CdInAlO4 (R3m), (11-20) surface plane, film 6.7 angstroms in thickness | DFT-PBE | average distance from each atom to its closest neighbor: 1.977 Å | z_max − z_min of the slab's atomic positions: 5.762 Å | minimum nearest-neighbour distance: 1.789 Å
Y3Sc4N7 (R3m) | DFT-PBE | length of lattice vector a: 3.317 Å | c: 56.82 Å
InLiO (P4/mmm) | rev-vdW-DF2 | density of states within about 0.4 eV of the Fermi energy: 0.160 states/eV per atom
BaSrTiSnO6 (I-4), Ti-site Ni (NiTi), 1/4 substitution | PW91 (remark: doubtful: it includes the strain energy of another functional's geometry) | energy of substitution: 9.02 eV
NbMoS4 (P-6m2), neutral S vacancy (next to 3 Nb), 24-atom cell | r2SCAN+rVV10 | density of states within about 0.4 eV of the Fermi energy: 0.229 states/eV per atom
Hf2ZrSnO8 (Fmm2), neutral Zr-on-Hf antisite, 24-atom cell, from the pure elements | MACE-MPA-0 (machine-learned potential) | defect formation enthalpy ΔHf: 0.54 eV
Cd3F2Br4 (I4/mmm), (1 0 0) surface plane, film 15.8 angstroms in thickness | DFT-PBEsol | electron affinity: 5.29 eV
Ti2InN3 (P-3m1), (10-10) surface plane, film 5.3 angstroms in thickness | DFT-PBEsol | specific surface energy: 1.65 J/m2
orthorhombic FeTe2 | DFT-r2SCAN | cell volume per atom: 21.2 Å^3/atom [lab value: volume 21.44 Å³/atom (diffraction)]
tetragonal WSi2 (I4/mmm), (001) surface, 11.7 Å film | AM05 | density of states within about 0.2 eV of the Fermi energy: 0.487 states/eV per atom
rock-salt CdS, Cd-site Cu (CuCd), 1/16 substitution | DFT-PBEsol (remark: doubtful: the moment doesn't fit the electron count, so bands are partly filled on this k-mesh) | calculated ε(lowest unoccupied) − ε(highest occupied): 0.000 eV
2H-WS2 (P63/mmc), S-site Cl (ClS), (0001)-oriented, in-plane biaxial strain of +2%, 1 of 16 sites doped | PBE+D3(BJ) | length of lattice vector a: 3.217 Å | c: 12.06 Å | ⟨d⟩ from the doped site to its 3 NNs: 2.536 Å | change in average atomic volume: 0.070 %
NaLi2N3O6 (Imm2) | DFT-PBE | low-frequency dielectric constant: 17.9
β-ZrNCl, neutral vacant N site (VN), 24-atom supercell | DFT (LDA) (remark: doubtful) | M_tot per cell: 0.000 μB | maximum site-projected spin moment: 0.000 μB
baddeleyite-type HfO2, (0 1 0) surface plane, film 7.7 angstroms in thickness | DFT-PBE | ionization energy: 3.69 eV
CdI2-type HfSe2, two-dimensional crystal, 3-layer slab | DFT-PBEsol | electron effective mass m*: 0.32 mₑ